Computed values

CoPtB₂ [P2₁/m, #11], constrained to the FeCoB₂ lattice
functional: PBE
density of electronic states g(E) within roughly 0.2 eV on either side of the Fermi level: 0.523 states/eV per atom

Pd₃Co₅SiGe₃ [P3m1, #156], constrained to the Co₅Ni₃SiGe₃ lattice
functional: PBEsol
density of electronic states g(E) within roughly 0.4 eV on either side of the Fermi level: 0.704 states/eV per atom
near-E_F spin polarization: -8.01 %
largest local magnetic moment (spin contribution): 0.313 μB

GeBi2STe3 [Imm2]
functional: SevenNet-0 (machine-learned potential)
min. optical phonon freq. at Γ (imag. as negative): -142.7 cm-1

BST50 (BaSrTi₂O₆) [Fm3̄m, #225], biaxially strained by -2.4% in the (001) plane
functional: PBEsol
remark: doubtful
orientationally averaged effective hole mass (harmonic average): 1.128 m₀

Ni₃PdGe₄ [Pm, #6]
functional: revPBE
volume: 14.9 Å^3/atom

Cu₃Fe₄Ho₄Li [P6₃mc, #186]
functional: PBE
volume: 18.0 Å^3/atom

Al₂CuTa [I4̄m2, #119]
functional: MACE-MPA-0 (machine-learned potential)
elastic constant C44: 71.21 GPa
Poisson's ratio (Voigt–Reuss–Hill average): 0.363

CuPt₂Co [I4̄m2, #119]
functional: WC
remark: doubtful: it includes the strain energy of another functional's geometry
heat of formation: -0.02 eV/atom

HFeSe₂ [Cmcm, #63]
functional: LDA
net magnetization: 0.26 Bohr magnetons per atom

Re₂VAl [F4̄3m, #216], +3% uniaxial strain parallel to [001]
functional: PBE
calculated bandgap energy: 0.00 eV

CuAu-ordered copper indium diselenide, +1% uniaxial strain parallel to [001]
functional: optB88-vdW
min. optical phonon freq. at Γ (imag. as negative): 47.55 cm-1

fluorite-type strontium chloride [Fm3̄m, #225]
functional: PBE+D3(BJ)
calculated bandgap energy: 5.23 eV
experiment: band gap = 7.5 eV (Cl K and L2)

Sr₂SbNbO₆ [Pmm2, #25]
functional: SevenNet-0 (machine-learned potential)
heat of formation: -2.39 eV/atom

Ni₂CoRuSi₈ [R3m, #160]
functional: PBEsol
a-axis length: 3.805 Å
unit-cell edge length c: 38.08 Å
theoretical density: 5.237 g/cm³
nearest-neighbor distance averaged over all atoms: 2.313 Å
shortest bond length from Ru to its first coordination sphere: 2.374 Å
longest Ru bond length in the first coordination shell: 2.501 Å

Cu₂AgAu [P4/mmm, #123]
functional: MS2
remark: doubtful
⟨v_F⟩: 8.708 10⁵ m/s

NbAlPb₂O₆ [P4/mmm, #123], biaxially strained by +1.5% in the (001) plane
functional: PBE
orientationally averaged effective hole mass (harmonic average): 0.405 m₀

AlBN₂ [P3m1, #156], biaxially strained by -0.8% in the (0001) plane
functional: PBEsol
volume: 8.1 Å^3/atom

AlNb₄N₅ [R3̄m, #166]
functional: MACE-MPA-0 (machine-learned potential)
bulk modulus: 291 GPa

WZ indium(III) arsenide
functional: GFN1-xTB (tight binding)
G_Hill: 14.36 GPa
VRH Young's modulus: 39.50 GPa
elastic constant C11: 72.50 GPa
elastic constant C12: 45.34 GPa
elastic constant C13: 37.69 GPa
elastic constant C33: 90.94 GPa
experiment: InAs (F-43m): shear modulus = 28 GPa, Young's modulus = 74 GPa

TaCo₆GeSi [P6̄, #174], FM state
functional: PBEsol
a-axis length: 6.703 Å
unit-cell edge length c: 2.647 Å
theoretical density: 10.24 g/cm³
nearest-neighbor distance averaged over all atoms: 2.381 Å

niobium arsenide (NbAs) [I4₁md, #109], constrained to the NbP lattice
functional: PBE
remark: doubtful
elastic constant C44: 64.69 GPa
Poisson's ratio (Voigt–Reuss–Hill average): 0.344
v_L (polycrystal): 6.461 km s⁻¹
transverse acoustic velocity v_T in polycrystalline form: 3.149 km s⁻¹
elastic-constant Debye temperature T_D: 418.1 K
experiment: unstrained NbAs (Weyl semimetal phase, I41md): Debye temperature = 450 K (single crystal, calorimetric, thermal relaxation calorimetry)

SbSe₂ [C2/c, #15]
functional: optB88-vdW
volume: 28.9 Å^3/atom

ordered Sn₀.₁₂₅Si₀.₈₇₅ [P4̄3m, #215]
functional: PET-OMAD-S (machine-learned potential)
min. optical phonon freq. at Γ (imag. as negative): 82.78 cm-1

Ti₃SrBa₂O₉ [P4mm, #99], +1.6% biaxial strain parallel to (001), zero out-of-plane strain
functional: LDA
strain energy per atom: 8.025 meV per atom
mean in-plane normal stress in the tension-positive convention: 6.848 GPa

GeSi3 [R3m], at 4 GPa
functional: SCAN
calculated lowest direct band-gap energy E_dir: 1.615 eV

Ga₆P₅As [Pmm2, #25]
functional: PBE
heat of formation: -0.40 eV/atom

Y3Sc2GaN6 [P2/m]
functional: PBEsol
volume: 12.7 Å^3/atom

titanium mononitride (TiN) [Fm3̄m, #225], constrained to the ZrN lattice
functional: PBE
density of electronic states g(E) within roughly 0.2 eV on either side of the Fermi level: 0.613 states/eV per atom
⟨v_F⟩: 5.264 10⁵ m/s
G_Hill: 77.15 GPa
VRH Young's modulus: 176.1 GPa
elastic constant C11: 133.6 GPa
elastic constant C12: 56.00 GPa
experiment: unstrained TiN (cubic, Fm-3m): shear modulus = 192 GPa, Young's modulus = 370 GPa

CdTi [Pm3̄m, #221]
functional: PBE
remark: doubtful: it includes the strain energy of another functional's geometry
heat of formation: 0.09 eV/atom

RuSbS [P2₁/c, #14]
functional: WC
orientationally averaged effective hole mass (harmonic average): 0.596 m₀

AlMn₆BSb [P6̄, #174], magnetic moments reversed on every other (0001) plane
functional: SCAN
net magnetization: 0.39 Bohr magnetons per atom

ScGe2SbSe5 [P3m1], -1.5% biaxial strain in the (0001) plane
functional: rev-vdW-DF2
a-axis length: 3.901 Å
unit-cell edge length c: 16.16 Å
theoretical density: 5.509 g/cm³
nearest-neighbor distance averaged over all atoms: 2.728 Å
shortest bond length from Sb to its first coordination sphere: 2.759 Å
longest Sb bond length in the first coordination shell: 3.057 Å